Simulation summary

Compound; Space group; System; Theory; Remark; Result; experimental value
Fe₂Pt₅Ni₃; C2/m, No. 12; [010] axis strained uniaxially by +2%; MACE-MPA-0 (machine-learned potential); -; "energy relative to the unstrained cell 2.157 meV/atom; uniaxial stress, positive in tension 2.575 GPa"; -
Au5Pt; P-62m; -; PET-OMat-S (machine-learned potential); -; "shear modulus (Hill average) 19.58 GPa; Young's modulus (Hill average) 56.31 GPa; elastic constant C11 179.6 GPa; elastic constant C12 152.1 GPa; elastic constant C13 126.4 GPa; elastic constant C33 197.2 GPa"; -
Au₃Ge; I4/mmm, No. 139; -; PBEsol; -; "longitudinal speed of sound in a polycrystal 3.203 km/s; transverse speed of sound in a polycrystal 1.032 km/s; elastic Debye temperature 135.5 K"; -
Sr₂PtNiO₆; R3̄, No. 148; -1.5% (112̄0) biaxial strain, out-of-plane dimension fixed; PBEsol+DMFT; -; calculated band gap 0.00 eV; -
HfZr₂Ru₄Ge₂Si₂; Immm, No. 71; -; optB88-vdW; -; density of states within about 0.4 eV of the Fermi level 0.625 states/eV per atom; -
AgAu₂CuIn₂; P3m1, No. 156; -; PBEsol; -; volume 17.5 Å³ per atom; -
KYS2; R-3m; -; CHGNet 0.3.0 (machine-learned potential); -; "elastic constant C44 15.42 GPa; Poisson's ratio (Hill average) 0.339; longitudinal speed of sound in a polycrystal 4.411 km/s; transverse speed of sound in a polycrystal 2.177 km/s; elastic Debye temperature 244.4 K"; -
RbVBr₃; P6₃/mmc, No. 194; [11̄00] axis strained uniaxially by +0.75%; r²SCAN; -; "lattice constant a 7.492 Å; lattice constant c 6.446 Å; density 4.006 g/cm³; mean distance to the nearest neighbour 2.860 Å; shortest distance from V to its first shell of neighbours 2.644 Å; longest distance from V to its first shell of neighbours 2.647 Å"; unstrained RbVBr3 (P63/mmc): a = 7.408, c = 6.28 Å (diffraction)
Zn₇MgSe₇Te; P3m1, No. 156; -; OFR2; -; calculated band gap 0.68 eV; -
CsCuF6; R-3; -; DD-RSH-CAM; doubtful: the cell may not be fully relaxed; calculated smallest direct gap 6.167 eV; -
ZnPtF₆; P3̄1c, No. 163; -; HISS; -; calculated smallest direct gap 5.575 eV; -
Fe6CoPd2Ni3; P4mm; -; PET-OMat-S (machine-learned potential); -; "shear modulus (Hill average) 72.68 GPa; Young's modulus (Hill average) 187.9 GPa; elastic constant C11 267.3 GPa; elastic constant C12 44.43 GPa; elastic constant C13 133.6 GPa; elastic constant C33 207.1 GPa"; -
Hf₂MnSe₃S₃; Cm, No. 8; -; PBEsol; -; net moment 0.33 μB per atom; -
CrSCl (chromium thiochloride); Pmmn, No. 59; under biaxial strain of +1% in the (001) plane; r²SCAN+rVV10; -; volume 20.0 Å³ per atom; -
MoMnOsZn; F4̄3m, No. 216; -; PBEsol; -; energy of formation 0.14 eV per atom; -
Ag₂ZnSnS₄ (AZTS); Ama2, No. 40; -; MACE-MPA-0 (machine-learned potential); -; "shear modulus (Hill average) 14.42 GPa; Young's modulus (Hill average) 39.55 GPa; highest zone-centre vibration of the computed cell 336.6 cm⁻¹; energy relative to the I-42m order 10.04 meV/atom; Poisson's ratio (Hill average) 0.371; longitudinal speed of sound in a polycrystal 3.892 km/s"; -